| Compound | Space group | Case | Method | Remark | Result | observed |
|---|---|---|---|---|---|---|
| chalcopyrite CuGaSe2 | I-42d | +1.6% biaxial strain in the (001) plane | LDA | without LO-TO splitting | highest-frequency Γ mode without LO–TO splitting 246 1/cm | unstrained CuGaSe2 (I-42d): highest zone-centre phonon = 257 cm⁻¹ (polarised infrared reflectivity) |
| MoReS<sub>2</sub>Se<sub>2</sub> | Cm | -2.4% [010] uniaxial strain | PBE+D3(BJ) | - | unit-cell edge length b 3.095 angstrom | - |